Computed values

crystal	space group	case	method	remark	result	lab value
Zr2SnSe6	C2/m	-	rev-vdW-DF2	doubtful: the gap is so narrow that the bands may be inverted	electron effective mass 0.45 electron masses	-
chlorogermane	Cmc2_1	on the lattice of SiH3Cl	vdW-DF	-	calculated smallest direct gap 4.618 eV	-
nickel titanate	R32	-3% biaxial strain in the (0001) plane	rigid-ion Morse (force field)	not the ground state	volume 9.8 Å³ per atom	unstrained NiTiO3 (R-3): volume 10.08 Å³/atom (diffraction)
MgZn3Hg2Te6	C2	+1.6% biaxial strain in the (001) plane, other dimensions held	DFT-r2SCAN	-	hole mass (harmonic mean over directions) 0.195 m_e; energy relative to the unstrained cell 4.567 meV/atom; mean in-plane stress, positive in tension 1.438 GPa	-
NpPd5Al2	I4/mmm	-	optB86b-vdW	not the ground state	magnetic moment 0.45 μB per atom	-
ordered Zr0.75Ti0.25Sb	P-3m1	-	DFT (LDA)	-	calculated band gap 0.00 eV	-
YNi4SnAl2	R-3m	-	DFT-HSE06	-	lowest optical phonon at the zone centre (negative if imaginary) 83.62 cm⁻¹	-
K2TaSBr5	I4mm	-	GW (G0W0 from r²SCAN)	-	calculated smallest direct gap 3.812 eV	-
Cd4SnS5	I4/mmm	-	MACE-MPA-0 (machine-learned potential)	-	lowest optical phonon at the zone centre (negative if imaginary) 37.95 cm⁻¹	-
Y3AsOS2	C2/m	-	DFT-PBEsol	-	formation energy -2.23 eV per atom	-
C8H8N2Se2	C2/c	at 3 GPa	rVV10	-	volume 9.9 Å³ per atom	-
Ga2Al2BP5	R3m	-	PET-OMAD-S (machine-learned potential)	-	volume 18.5 Å³ per atom	-
Sc3VCo4	P4/mmm	-	DFT-r2SCAN	-	density of states within about 0.2 eV of the Fermi level 0.783 states/eV per atom	-
Mg2CdZnS4	P3m1	-1.2% biaxial strain in the (0001) plane	DFT-PBEsol	-	electron effective mass 0.21 electron masses	-
LaAg2SbO2Se2	P4mm	-	PBE0	-	calculated band gap 1.26 eV	-
RbMnBi	P4/nmm	-	rev-vdW-DF2+SOC	-	calculated band gap 0.31 eV	-
ordered Ga0.2Al0.8P0.4As0.6	R3m	-	DFT-PBEsol	-	volume 21.9 Å³ per atom	-
LiVPO	Pmma	-	DFT-PBEsol	-	density of states within about 0.4 eV of the Fermi level 0.614 states/eV per atom	-
CaGe3Te4	Pm	-	revTPSS	-	onset of strong absorption (10 per μm) 0.979 eV; reflectance at 589 nm 54.98 %; refractive index at 589 nm 4.472; extinction coefficient at 589 nm 3.129; refractive index at 193 nm 1.117; extinction coefficient at 193 nm 1.997	-
ordered Mg1.5Zn0.5GaPN4	P1	-	AM05	-	hole mass (harmonic mean over directions) 1.320 m_e	-
Ag2InF5	Cmcm	+1% biaxial strain in the (010) plane, other dimensions held	evGW0@r²SCAN	-	calculated band gap 4.34 eV	-
La6PAs5	C2/m	+4.5% shear strain between [001] and [010]	PET-MAD-S 1.6 (machine-learned potential)	-	energy relative to the unstrained cell 8.375 meV/atom; shear stress 2.029 GPa	-
Ti2MoN3	Immm	at 6 GPa	LAK	-	calculated band gap 0.00 eV	-
Ta4CoFe3	P4/mmm	-	DFT-PBEsol	-	bulk modulus 239 GPa	-
ordered Hf0.5Ti0.5ZrO	P1	at 1.5 GPa	HSE03	-	volume 14.7 Å³ per atom	-
MgCo2Pb	P4/mmm	on the lattice of MgCo2Sn	PBEsol+SOC	-	density of states within about 0.2 eV of the Fermi level 0.554 states/eV per atom; largest spin moment on one atom 0.000 μB	-
Pt4CoCuAl6	I4/mmm	-	WC	-	density of states within about 0.4 eV of the Fermi level 0.357 states/eV per atom	-
ordered Hf0.75Ti0.25Se1.25Te0.75	P3m1	+1.6% uniaxial strain along [1-100]	r²SCAN+D3(BJ)	-	mean transverse strain -0.297 %	-
Ni3Pt4Cu	P4/mmm	-	DFT-PBEsol	without LO-TO splitting	highest zone-center phonon 251 cm⁻¹	-
In2Ga2N3As	R3m	-	PET-OMAD-S (machine-learned potential)	-	formation energy -0.11 eV per atom	-
TiGeO4	I-4m2	-	DFT-PBEsol	-	volume 11.0 Å³ per atom	-
CsCd4N2As	P4/mmm	on the lattice of CsZn4N2As	DFT (LDA)	-	calculated band gap 0.00 eV	-